First-principles data

When Ru₂SrBaO₆ [Imm2, no. 44] (-1.6% biaxial strain in the (001) plane) is calculated with GGA-PBE, the magnetic moment is 0.38 μB/atom.
We ran Stillinger-Weber (force field) on Hg2SSe [P3m1] and found that its volume is 26.6 Å³/atom.
When HfCoF₆ [Fm3̄m, no. 225] is calculated with LDA, the magnetic moment is 0.38 μB/atom.
When Al₃In₂Sc₃N₈ [C2/m, no. 12] (C2/m order with 67% unlike pairs) is calculated with GGA-PBEsol, the formation energy is -1.12 eV/atom.
When B2 MnPd is calculated with GGA-PBE (remark: not the ground state), the volume is 15.2 Å³/atom. As measured, it has a volume of 15.63 Å³/atom (diffraction).
We ran GGA-PBEsol on Cs₂SiF₆ [Fm3̄m, no. 225] and found that its volume is 19.3 Å³/atom. Experiment gives Cs2SiF6 (Fm-3m) a volume of 19.52 Å³/atom (diffraction).
We ran revPBE on ZnAg [Pm3̄m, no. 221] (on the lattice of AgCd) and found that its computed band gap is 0.00 eV. In experiments on unstrained ZnAg (phase not stated), the band gap is 0 eV (metallic, no gap).
We ran LDA on δ′-NbN [P6₃/mmc, no. 194] (+1.6% biaxial strain in the (0001) plane) and found that its density of states within about 0.2 eV of the Fermi level is 0.234 states/eV per atom and its mean Fermi velocity is 4.758 10⁵ m/s.
When 4H-ZnSe [P63mc] is calculated with LDA, the computed smallest direct gap is 1.116 eV. Measurements on ZnSe (F-43m) find a band gap of 2.58 eV (298 K).
When RhCoAl2 [P4/mmm] (+1.5% uniaxial strain along [100], other dimensions held) is calculated with RPBE, the lowest optical phonon at the zone centre (negative if imaginary) is 152.1 cm⁻¹.
When corundum-type In2O3 [R-3c] (+1.2% biaxial strain in the (0001) plane) is calculated with PET-OMAD-S+D3(BJ) (machine-learned potential), the volume is 12.7 Å³/atom. When unstrained In2O3 (R-3c) is measured, the volume is 12.61 Å³/atom (diffraction).
We ran PBE0 on zinc-blende AlN (+2% biaxial strain in the (111) plane, other dimensions held) and found that its computed smallest direct gap is 5.548 eV. When AlN (F-43m) is measured, the smallest direct gap is 5.93 eV (film, spectroscopic ellipsometry).
When K3LiZn2S4 [Imm2] (at 5 GPa) is calculated with GGA-PBEsol, the volume is 20.2 Å³/atom.
We ran PBE+D3 on BiCuO₃ [R3̄c, no. 167] (at 6 GPa) and found that its volume is 13.0 Å³/atom.
When TaNbC [P3m1] (+1.5% biaxial strain in the (10-10) plane) is calculated with r²SCAN, the energy relative to the unstrained cell is 8.659 meV/atom and the mean in-plane stress, positive in tension is 6.654 GPa.
When rock-salt CaO [Fm3̄m, no. 225] (+2% biaxial strain in the (001) plane) is calculated with r2SCAN+D3(BJ)-ATM, the volume is 14.1 Å³/atom. Experiment gives unstrained CaO (Fm-3m) a volume of 13.92 Å³/atom (298 K, diffraction).